Simulation summary

Co3FeSc2 [R-3m, no. 166], (0001) in-plane biaxial strain of +0.8%; TASK; calculated band gap E_g: 0.00 eV
ZrSeS [P-4m2]; HSE06; calculated band gap E_g: 0.77 eV [expt.: ZrSeS (alloy, P-3m1): band gap 1.32 eV (optical absorption)]
SrLaFeSnO6 [Pc]; HSE06 (remark: not the ground state); calculated band gap E_g: 3.27 eV
Cu2SiSeS2 [Cc, no. 9]; LDA; calculated band gap E_g: 1.05 eV
CB4Cl6O [R3m, no. 160], under an applied pressure of 1.5 GPa; B1WC; calculated band gap E_g: 5.28 eV
AlMn2B2 MAB phase, ε_[001] = -2%, uniaxial; HSE06; calculated band gap E_g: 0.00 eV [expt.: unstrained AlMn2B2 (Cmmm): band gap 0 eV (metallic, no gap)]
TaTiSi [I4/mmm, no. 139]; PBEsol; calculated band gap E_g: 0.00 eV
Sc2Te3 [R-3c, no. 167]; TASK; calculated band gap E_g: 1.11 eV
TiSc4Te3 [Pm-3m, no. 221]; HSE06; calculated band gap E_g: 0.00 eV
AlBN2 [P3m1, no. 156]; HSE06; calculated band gap E_g: 5.58 eV
NiGaPb2O6 [R3]; PBEsol+DMFT; calculated band gap E_g: 0.00 eV
Rh2MnS4 [Fd-3m, no. 227]; DD-r2SCANH; calculated band gap E_g: 1.27 eV
Bi3FeO7 [C2221, no. 20]; HSE12 (remark: not the ground state); calculated band gap E_g: 0.00 eV
AlWNb2 [P4/mmm, no. 123]; r2SCAN; calculated band gap E_g: 0.00 eV
beta-CuCNS [P63mc, no. 186], ε = -4.5% along [11-20], all other strain components zero; DD-r2SCANH; calculated band gap E_g: 3.82 eV [expt.: unstrained CuCNS (P63mc): band gap 3.6 eV]
ordered Ba0.5Sr0.5O2 [C2/m, no. 12], under an applied pressure of 12 GPa; LDA; calculated band gap E_g: 2.17 eV
alpha-Pd3Nb, +3% equibiaxial strain in (110), other strain components zero; PBEsol+DMFT; calculated band gap E_g: 0.00 eV
La6As2SbBi3 [C2/m], +1% biaxial strain in the (010) plane; r2SCAN; calculated band gap E_g: 0.00 eV
Al6NP4As [P3m1, no. 156], under an applied pressure of 6 GPa; HSE06; calculated band gap E_g: 1.08 eV
AuLuP2 [P4/nmm, no. 129]; HISS; calculated band gap E_g: 0.00 eV
WGa3Sc3O12 [R3, no. 146]; r2SCAN; calculated band gap E_g: 3.73 eV
Ru3Ni3GeSi5 [P4mm]; HSEsol; calculated band gap E_g: 0.00 eV
Ru2MnAs [P4/mmm, no. 123], spin spiral, turn angle 120°; HSE06; calculated band gap E_g: 0.00 eV
SrTe3 [P-421m, no. 113]; r2SCAN+D3(BJ); calculated band gap E_g: 0.86 eV